DFT results

Crystal & Symmetry & System & Method & Calculated band gap [eV] & experiment \\
\hline
Pt$_5$Au & #189 & on the lattice of Pt5Cu & HSE & 0.00 & - \\
Ba$_2$SrZn & #123 & - & GGA-PBEsol & 0.00 & - \\
Sr$_2$Lu$_2$Cu$_2$SeS$_5$ & #8 & - & HSE & 2.20 & - \\
Hg3SSeTe & P3m1 & on the lattice of Cd3SSeTe & HSE & 0.00 & - \\
CaZn3SeTe3 & R3m & - & HSE & 2.23 & - \\
hexagonal WC & P-6m2 & +0.8% uniaxial strain along [0001] & HSE & 0.00 & unstrained WC (P-6m2): band gap 0 eV (a metal, no gap) \\
diamond-structure metallic lead & #227 & - & PBEsol+D3(BJ) & 0.00 & Pb (Fm-3m): band gap 0 eV (a metal, no gap) \\
gallium(I) bromide & #12 & - & M08-SO & 2.70 & - \\
Ta$_8$AlGaGe$_2$ & #89 & +2.4% biaxial strain in the (001) plane & DFT-LDA & 0.00 & - \\
CsKSeS & #156 & - & PBE0 & 2.89 & - \\
TaW & Cmme & - & HSE & 0.00 & - \\
Sc$_2$PtAg & #123 & - & HISS & 0.00 & - \\
Na$_2$MgSnSe$_4$ & #82 & at 1.5 GPa & HISS & 3.02 & - \\
scheelite-type lead(II) tungstate & - & started as C2/c & HSE & 4.43 & band gap 4.7 eV (thermoluminescence and photocurrent) \\
MnRe$_3$Ga$_4$Si$_4$ & #107 & +1.5% uniaxial strain along [110] & GGA-PBEsol & 0.00 & - \\
InAlPAs & #156 & - & HSE & 2.03 & - \\